SevenNet-l3i5 (machine-learned potential) run on PtTe2 [P-3m1] finished: volume = 26.1 Å³/atom; vs observed: volume 24.43 Å³/atom (diffraction)